r2SCAN predicts that the (112̄0) surface of UBi₂O₆ [P3̄m1] (slab thickness = 3.9 Å) has an ionisation energy of 6.40 eV.
LDA gives the (100) surface of ScCuOS [P4/nmm] (slab thickness = 12.6 Å) an ionisation energy of 4.63 eV.
TASK predicts that the (11-20) surface of Ca2MgO3 [P-3m1] (9.7 Å film) has an ionisation energy of 3.58 eV.
r2SCAN predicts that the (110) surface of disodium peroxide [Cmce] (slab thickness = 6.4 Å) has an ionisation energy of 3.40 eV.
PBEsol predicts that the (112̄0) surface of LiLuTe₂ [P3̄m1] (slab thickness = 4.2 Å) has an ionisation energy of 5.72 eV.
MS-B86bl predicts that the (101̄0) surface of GaSiO₃ [P3̄1m] (slab thickness = 8.1 Å) has an ionisation energy of 7.37 eV.
r²SCAN+SOC gives the (100) surface of CsAlH₂ [Cmcm] (slab thickness = 11.9 Å) an ionisation energy of 2.08 eV.
HISS+SOC gives the (010) surface of In₅AsSb₄ [Cm] (slab thickness = 9.1 Å) an ionisation energy of 5.11 eV.
WC predicts that the (010) surface of Pb₃S₂Se [P2₁/m] (slab thickness = 4.2 Å) has an ionisation energy of 4.69 eV.
HISS predicts that the (100) surface of FrNa₂AsS₄ [I4̄2m] (slab thickness = 10.8 Å) has an ionisation energy of 6.56 eV.
OFR2 predicts that the (010) surface of gallium(II) oxide [Immm] (slab thickness = 9.9 Å) has an ionisation energy of 5.21 eV.
HSE06 predicts that the (112̄0) surface of In₂Al₃P₄Sb [R3m] (slab thickness = 8.2 Å) has an ionisation energy of 5.53 eV.
LDA gives an ultrathin sheet of ZrSn₂Se₆ [P3̄1m] (2-layer-thick film) an ionisation energy of 6.27 eV.
r2SCAN gives the (010) surface of BaZnP [C2/m] (slab thickness = 12.5 Å) an ionisation energy of 2.67 eV.
HSE06 gives the (010) surface of AgZnGaS₃ [Cm] (slab thickness = 9.5 Å) an ionisation energy of 6.57 eV.
r²SCAN+D3(BJ) gives the (101̄0) surface of ScAl₅N₆ [P31m] (slab thickness = 4.8 Å) an ionisation energy of 5.83 eV.
PBEsol gives the (101̄1) surface of hexagonal lanthanum sesquioxide (slab thickness = 11.8 Å) an ionisation energy of 2.20 eV.
When the (110) surface of ZnTe (F-43m) is measured, the ionisation energy is 5.76 eV ((110) face). LDA gives the (110) surface of zinc telluride (slab thickness = 12.8 Å) an ionisation energy of 5.21 eV.
PBEsol gives a Se-for-S substitution (site 2 of 3) in a sheet of W₂S₃Te (8.33% Se doping) (remark: doubtful) an ionisation energy of 5.88 eV.
LDA predicts that the (010) surface of Pb5SSe3Te [Cm] (4.3 Å film) has an ionisation energy of 5.00 eV.
HSE06 gives a sheet of GeSb2Te4 [R3m] (2 layers) (remark: doubtful) an ionisation energy of 5.38 eV.
BEEF-vdW predicts that the (100) surface of InAl2P2As [I-4m2] (8.0 Å film) has an ionisation energy of 5.66 eV.
LDA gives an ultrathin sheet of Bi₂S₂Te [R3m] (layer count 1) (remark: doubtful) an ionisation energy of 6.49 eV.
PBEsol+D3(BJ) predicts that the (010) surface of Ga₂AlP₂Sb [Cm] (slab thickness = 6.0 Å) has an ionisation energy of 5.25 eV.